crystal, space group, case, expt., method, remark, result
Na2PbBr4, C2/m, -, -, DFT (PBEsol), -, harmonic average of the effective mass of holes over crystal directions 0.702 m_0
K5Co2S4Br, I4mm, -, -, PBEsol+DMFT, -, maximum long-time d-shell magnetic moment in the paramagnetic phase 2.782 μ_B; maximum instantaneous local moment of a d shell 2.827 μ_B
Ca5In, C2/m, -, -, BEEF-vdW, doubtful, electronic density of states near the Fermi level (within about 0.2 eV) 0.974 states/eV per atom
rock-salt YSb, Fm-3m, -, volume 29.28 Å³/atom (diffraction), r²SCAN-L, -, mean atomic volume 29.7 Å^3/atom
Cd2Sn4Se5Te, P3m1, -, -, DFT (r2SCAN), -, density 6.323 g cm⁻³; mean nearest-neighbour distance 2.946 Å; unit cell dimension a 4.247 Å; lattice parameter c 20.54 Å; ⟨d⟩ from the Cd site to its 6 NNs 2.926 Å
Li14Mn2O9, P-3, +1% biaxial strain in the (0001) plane, -, MACE-MPA-0+D3(BJ) (machine-learned potential), -, E_strained − E_unstrained 0.851 meV atom⁻¹; mean in-plane stress (negative in compression) 1.413 GPa
F5Mn2NiO2, P-1, -, -, DFT (r2SCAN), -, maximum local spin moment 3.780 μ_B
lanthanum chromium oxide, Imma, -, -, DFT (PBEsol), without LO-TO splitting, maximum zone-center phonon frequency (no LO-TO splitting) 724 cm⁻¹
Al3Ca3O14Sn2Ta, P321, -, -, DFT (r2SCAN), -, formation energy from the elements -2.86 eV atom⁻¹
TCNE, Pm-3m, -, -, DD-PBE0, -, theoretical smallest valence-to-conduction band gap at the same k-point 5.089 eV
C3NNb6, R3, -, -, DFT (PBEsol), -, mean atomic volume 12.6 Å^3/atom
gupeiite (triiron silicide), -, -, "saturation moment per atom 1.15 μB (D0_3, polycrystal, 300 K, MPMS magnetometry)", DFT (r2SCAN), -, total magnetic moment per atom 1.66 μB/atom
Bi4Cd3Cu4Mg, P-43m, -, -, DFT (LDA), -, mean atomic volume 21.4 Å^3/atom
GaO3Sb, P4mm, -, -, HSE06+D3, -, density 6.526 g cm⁻³; mean nearest-neighbour distance 1.940 Å; unit cell dimension a 3.597 Å; lattice parameter c 4.711 Å; ⟨d⟩ from the Sb site to its 4 NNs 2.205 Å
Cu4AuSn, C2, -, -, TM, doubtful: it includes the strain energy of another functional's geometry, formation energy from the elements -0.05 eV atom⁻¹
Al7Mn2, C2/m, -, -, DFT (PBEsol), -, formation energy from the elements -0.16 eV atom⁻¹
FePd8, I4/mmm, -, -, DFT (r2SCAN), -, electronic density of states near the Fermi level (within about 0.2 eV) 0.790 states/eV per atom; spin polarization near the Fermi level -49.83 %; maximum local spin moment 3.546 μ_B
BaHf2O6Pb, Pmm2, -, -, DFT (PBEsol), -, theoretical electronic band gap 3.52 eV
Sc3CoPt2, P4/mmm, +0.75% biaxial strain in the (001) plane, -, SCAN, doubtful, spin polarization near the Fermi level 28.39 %; maximum local spin moment 1.411 μ_B
AgAl8Gd2Ge4Pt, C2/m, -, -, DFT (PBEsol), -, density 5.980 g cm⁻³; mean nearest-neighbour distance 2.589 Å; unit cell dimension a 20.80 Å; b 4.175 Å; lattice parameter c 7.239 Å; conventional unit cell angle β 96.76 degrees
indium orthotantalate, Cmcm, -2.4% biaxial strain in the (001) plane, -, optB88-vdW, -, theoretical smallest valence-to-conduction band gap at the same k-point 2.985 eV
CoFe4Sn2, R-3m, -, -, PBEsol+DMFT, -, maximum long-time d-shell magnetic moment in the paramagnetic phase 2.145 μ_B; maximum instantaneous local moment of a d shell 2.490 μ_B
Ni2RuSi5Ti2, I4mm, I4mm order with 56% unlike pairs, -, DFT (PBEsol), -, electronic density of states near the Fermi level (within about 0.4 eV) 0.491 states/eV per atom; energy per atom referenced to the P4/mmm atomic arrangement 10.62 meV atom⁻¹
C7Ta6Zr, C2/m, +3% biaxial strain in the (001) plane, -, DFT (PBEsol), -, theoretical electronic band gap 0.00 eV
CMgTi2, R-3m, +3.6% shear strain between [11-20] and [0001], -, DFT (PBEsol), -, electronic density of states near the Fermi level (within about 0.2 eV) 0.489 states/eV per atom; average electron speed at the Fermi level 2.750 10⁵ m/s; E_strained − E_unstrained 0.965 meV atom⁻¹; shearing stress (τ) 0.771 GPa
Pb3STe4Zn2, R3m, at 3 GPa, -, DFT (r2SCAN), -, theoretical electronic band gap 0.00 eV
HgPb2S5Sn2, Cm, -, -, PET-OMat-S (machine-learned potential), -, mean atomic volume 25.6 Å^3/atom
CCoEr, P42/mmc, -0.8% uniaxial strain along [100], -, DFT (PBEsol), doubtful, electronic density of states near the Fermi level (within about 0.2 eV) 1.906 states/eV per atom; E_strained − E_unstrained 1.004 meV atom⁻¹
CoFeNi5Pd4, Cm, -3% biaxial strain in the (001) plane, -, hybrid DFT (HSE06), -, theoretical electronic band gap 0.00 eV
vacancy-ordered double perovskite caesium hexachloroplatinate, -, -0.8% uniaxial strain along [110], unstrained Cs2PtCl6 (Fm-3m): optical gap 2.16 eV (powder), GLLB-SC, -, theoretical smallest valence-to-conduction band gap at the same k-point 3.572 eV
PPtRu, F-43m, -, -, hybrid DFT (HSE06), doubtful: it includes the strain energy of another functional's geometry, formation energy from the elements -0.66 eV atom⁻¹
RbS2V, R-3m, -, -, hybrid DFT (HSE06), doubtful: it includes the strain energy of another functional's geometry, formation energy from the elements -1.33 eV atom⁻¹